DFT results

| crystal | symmetry | system | method | remark | maximum zone-center phonon frequency (no LO-TO splitting) [cm-1] | measured |
|---|---|---|---|---|---|---|
| Br2CaH4O2 | C2/m | - | B3LYP | without LO-TO splitting | 3647 | - |
| BN | P-6m2 | under uniaxial strain of +0.5% in the [0001] direction | r2SCAN+rVV10 | without LO-TO splitting | 1375 | unstrained BN (hexagonal layered (h-BN), P63/mmc): highest zone-centre phonon 1365 cm⁻¹ (powder, Raman spectroscopy) |
| BaO6Sb2 | P4/mmm | (001)-plane biaxial strain: +2% | PET-OMAD-S (machine-learned potential) | without LO-TO splitting | 842 | - |
| BCl | P4_2/nmc | pressure: 1 GPa | r2SCAN+D3(BJ) | without LO-TO splitting | 1385 | BCl (P42/nmc) at ambient pressure: highest zone-centre phonon 1302 cm⁻¹ (Raman and infrared spectroscopy) |
| Al3Cu2 | P-3m1 | under uniaxial strain of +1% in the [11-20] direction | HSE06 | without LO-TO splitting | 347 | - |
| AuPd2V | P4/mmm | - | LDA | without LO-TO splitting | 285 | - |
| Tl2Ga2S3Se | Cm | - | r2SCAN+rVV10 | without LO-TO splitting | 366 | - |
| CGeSi10 | P3m1 | (11-20)-plane biaxial strain: +1.5% | SG4 | without LO-TO splitting | 703 | - |
| Heusler AlCo2Ta | - | (001)-plane biaxial strain: -1.5% | EAM (force field) | without LO-TO splitting | 280 | - |
| Ga3O7V | R3m | - | PET-OMat-S (machine-learned potential) | without LO-TO splitting | 961 | - |
| C7Mo2Si2Ti3 | R3m | ε_biax = -2.25% in the (0001) plane, all other strains zero | SevenNet-0 (machine-learned potential) | without LO-TO splitting | 839 | - |
| NbPt3 | P6_3/mmc | - | PBEsol | without LO-TO splitting | 190 | - |
| Ir5Si | Cmmm | - | r2SCAN | without LO-TO splitting | 250 | - |
| ordered Cd0.8Mg0.2S0.8Se0.2 | R3m | ε_biax = +2.4% in the (11-20) plane, all other strains zero | PBEsol | without LO-TO splitting | 336 | - |
| CrMn2Ni | P4/mmm | +1.5% uniaxial strain along [100] | PET-OMat-S (machine-learned potential) | without LO-TO splitting | 259 | - |
| ordered InAl0.5Ga0.5NSb | Pm | - | HSE06 | without LO-TO splitting | 833 | - |